Computed values

r2SCAN run on Cr₄InAlC₂ (P6̄m2) (remark: metallic, and in good metals electrons carry most of the heat) finished: bulk over shear modulus = 1.35, longitudinal sound speed = 6.21 km/s, transverse sound speed = 3.79 km/s, mean sound speed = 4.19 km/s, Debye temperature = 535 K, minimum lattice thermal conductivity = 1.4 W/(m K)
r2SCAN+rVV10 run on silver indium telluride (R3m) (remark: metallic, and in good metals electrons carry most of the heat) finished: bulk over shear modulus = 4.00, longitudinal sound speed = 3.08 km/s, transverse sound speed = 1.34 km/s, mean sound speed = 1.51 km/s, Debye temperature = 139 K, minimum lattice thermal conductivity = 0.31 W/(m K); vs experiment: AgInTe2 (I-42d): longitudinal speed of sound = 3.125 km/s (polycrystal, 295 K, ultrasonic pulse-echo), transverse speed of sound = 1.5 km/s (at room temperature, by ultrasonic pulse-echo, on a polycrystal), mean speed of sound = 1.704 km/s (polycrystal), Debye temperature = 155.9 K (extrapolated to 0 K)
r2SCAN run on ZrMnFe (Amm2) (remark: metallic, and in good metals electrons carry most of the heat) finished: bulk over shear modulus = 1.40, longitudinal sound speed = 5.40 km/s, transverse sound speed = 3.27 km/s, mean sound speed = 3.61 km/s, Debye temperature = 430 K, minimum lattice thermal conductivity = 1.1 W/(m K)
r2SCAN+rVV10 run on germanium tetrafluoride (I4̄3m) finished: bulk over shear modulus = 2.83, longitudinal sound speed = 2.51 km/s, transverse sound speed = 1.23 km/s, mean sound speed = 1.38 km/s, Debye temperature = 168 K, minimum lattice thermal conductivity = 0.46 W/(m K)
r2SCAN run on quartz-type BPO4 (P3121) finished: bulk over shear modulus = 1.08, longitudinal sound speed = 8.37 km/s, transverse sound speed = 5.39 km/s, mean sound speed = 5.92 km/s, Debye temperature = 829 K, minimum lattice thermal conductivity = 2.4 W/(m K)
r2SCAN run on ZrTi₂Ni₂Pd₂As₄ (Pm) (remark: metallic, and in good metals electrons carry most of the heat) finished: bulk over shear modulus = 2.28, longitudinal sound speed = 5.41 km/s, transverse sound speed = 2.85 km/s, mean sound speed = 3.19 km/s, Debye temperature = 376 K, minimum lattice thermal conductivity = 0.97 W/(m K)
r2SCAN run on Sr₁₂Au₆Al (Im3̄) (remark: metallic, and in good metals electrons carry most of the heat) finished: bulk over shear modulus = 2.75, longitudinal sound speed = 2.43 km/s, transverse sound speed = 1.20 km/s, mean sound speed = 1.35 km/s, Debye temperature = 121 K, minimum lattice thermal conductivity = 0.25 W/(m K)
r2SCAN run on Rh₄IrPt₄ (I4/mmm) (remark: metallic, and in good metals electrons carry most of the heat) finished: bulk over shear modulus = 2.29, longitudinal sound speed = 5.09 km/s, transverse sound speed = 2.67 km/s, mean sound speed = 2.99 km/s, Debye temperature = 365 K, minimum lattice thermal conductivity = 0.98 W/(m K)
r2SCAN+rVV10 run on Ca₆SiBi₂ (P6̄2m) (remark: metallic, and in good metals electrons carry most of the heat) finished: bulk over shear modulus = 1.48, longitudinal sound speed = 4.16 km/s, transverse sound speed = 2.48 km/s, mean sound speed = 2.74 km/s, Debye temperature = 261 K, minimum lattice thermal conductivity = 0.52 W/(m K)
r2SCAN run on Y₄IrAl₃ (Pmm2) (remark: metallic, and in good metals electrons carry most of the heat) finished: bulk over shear modulus = 2.18, longitudinal sound speed = 4.56 km/s, transverse sound speed = 2.43 km/s, mean sound speed = 2.72 km/s, Debye temperature = 281 K, minimum lattice thermal conductivity = 0.63 W/(m K)
r2SCAN run on Ti₂Nb₃Si₄ (P2₁/c) (remark: metallic, and in good metals electrons carry most of the heat) finished: bulk over shear modulus = 1.65, longitudinal sound speed = 7.44 km/s, transverse sound speed = 4.30 km/s, mean sound speed = 4.78 km/s, Debye temperature = 568 K, minimum lattice thermal conductivity = 1.4 W/(m K)
r2SCAN run on Sc₂MnAl (P4/mmm) (remark: metallic, and in good metals electrons carry most of the heat) finished: bulk over shear modulus = 1.56, longitudinal sound speed = 6.05 km/s, transverse sound speed = 3.56 km/s, mean sound speed = 3.94 km/s, Debye temperature = 437 K, minimum lattice thermal conductivity = 1.0 W/(m K)
r2SCAN+rVV10 run on alpha-arsenic finished: bulk over shear modulus = 1.51, longitudinal sound speed = 3.79 km/s, transverse sound speed = 2.25 km/s, mean sound speed = 2.49 km/s, Debye temperature = 265 K, minimum lattice thermal conductivity = 0.59 W/(m K); vs experiment: Debye temperature = 285 K (approximate value)
r2SCAN run on Ag₂InGaS₄ (I4̄) finished: bulk over shear modulus = 3.66, longitudinal sound speed = 4.26 km/s, transverse sound speed = 1.91 km/s, mean sound speed = 2.15 km/s, Debye temperature = 225 K, minimum lattice thermal conductivity = 0.55 W/(m K)
r2SCAN+rVV10 run on HgBiSb (P2₁/m) (remark: metallic, and in good metals electrons carry most of the heat) finished: bulk over shear modulus = 2.31, longitudinal sound speed = 1.75 km/s, transverse sound speed = 0.92 km/s, mean sound speed = 1.03 km/s, Debye temperature = 94 K, minimum lattice thermal conductivity = 0.19 W/(m K)
r2SCAN+rVV10 run on BaSr₂Bi₂ (P3̄m1) finished: bulk over shear modulus = 2.02, longitudinal sound speed = 2.71 km/s, transverse sound speed = 1.48 km/s, mean sound speed = 1.65 km/s, Debye temperature = 139 K, minimum lattice thermal conductivity = 0.25 W/(m K)